hybrid DFT (HSE06) predicts that FrBi4F13 (space group I-4) has a calculated band gap of 6.41 eV.

hybrid DFT (HSE06) gives Hf2N2Se (space group P-3m1) a calculated band gap of 1.45 eV.

hybrid DFT (HSE06) predicts that Sr3IrIn3Ge2 (space group P-62m) has a calculated band gap of 0.00 eV.

hybrid DFT (HSE06) gives NaCdIn2(PO4)3 (space group C2/c) a calculated band gap of 5.11 eV.

hybrid DFT (HSE06) predicts that K2Cu2MnTe4 (space group C2/m) has a calculated band gap of 0.00 eV.

r2SCAN+U gives MgSnVF6 (space group P-31c) a calculated band gap of 2.19 eV.

hybrid DFT (HSE06) gives Ba8PN3Br4 (space group R-3m) a calculated band gap of 1.86 eV.

hybrid DFT (HSE06) gives C4H16Mn2N2O14P2 (space group P2_1/c) a calculated band gap of 3.76 eV.

hybrid DFT (HSE06) gives Sr2Mg2As3 (space group C2/m) a calculated band gap of 1.00 eV.

hybrid DFT (HSE06) predicts that MnGeF6 (space group Fm-3m) has a calculated band gap of 4.95 eV.

DFT (r2SCAN) predicts that La3O4Br (space group Cmcm) has a calculated band gap of 4.39 eV.

DFT (r2SCAN) gives Ca3Pt2Sn4 (space group C2/m) a calculated band gap of 0.00 eV.

hybrid DFT (HSE06) gives RbLaIn2Br6 (space group R3) a calculated band gap of 3.89 eV.

hybrid DFT (HSE06) predicts that FrAuSe2 (space group P4/mbm) has a calculated band gap of 1.59 eV.

DFT (r2SCAN) gives Mg2Ru5P3 (space group Cmc2_1) a calculated band gap of 0.00 eV.

hybrid DFT (HSE06) gives LiMgRhH6 (space group P-43m) a calculated band gap of 3.85 eV.

r2SCAN+U+rVV10 predicts that Cs4KMn3Br12 (space group Im-3m) has a calculated band gap of 0.00 eV.

hybrid DFT (HSE06) gives Tl3AlCl6 (space group Cmc21) a calculated band gap of 4.35 eV.

r2SCAN+U gives NiMn2(PO4)3 (space group C2) a calculated band gap of 0.86 eV.

DFT (r2SCAN) predicts that Sr2AuIn7 (space group P-4m2) has a calculated band gap of 0.00 eV.

hybrid DFT (HSE06) gives Rb2KTl3F6 (space group C2/m) a calculated band gap of 4.64 eV.

DFT (r2SCAN) predicts that KCuRuF6 (space group C2) has a calculated band gap of 0.47 eV.

In the lab, CuCr2Se4 (Fd-3m) shows a band gap of 0 eV (spinel, metallic, no gap). hybrid DFT (HSE06) predicts that spinel CuCr2Se4 has a calculated band gap of 0.00 eV.

hybrid DFT (HSE06) gives HgMoCl5 (space group P-1) a calculated band gap of 3.26 eV.

hybrid DFT (HSE06) gives C2H9GeNO (space group Pnma) a calculated band gap of 4.93 eV.

hybrid DFT (HSE06) predicts that TlInPo2 (space group I4/mcm) has a calculated band gap of 0.46 eV.

DFT (r2SCAN) gives ScMg2Co9 (space group R-3m) a calculated band gap of 0.00 eV.

In the lab, LaSF (P4/nmm) shows a band gap of 2.8 eV (optical absorption edge). hybrid DFT (HSE06) predicts that LaSF (space group P4/nmm) has a calculated band gap of 2.41 eV.

hybrid DFT (HSE06) gives Sr2HIO6 (space group P1) a calculated band gap of 4.41 eV.

hybrid DFT (HSE06) predicts that CsLiNd2Se4 (space group Cmcm) (remark: 4f levels left out) has a calculated band gap of 2.25 eV.

hybrid DFT (HSE06) predicts that K3MgH5 (space group I4/mcm) has a calculated band gap of 4.43 eV.

hybrid DFT (HSE06) predicts that C16H28N2O10PtS4 (space group P-1) has a calculated band gap of 2.13 eV.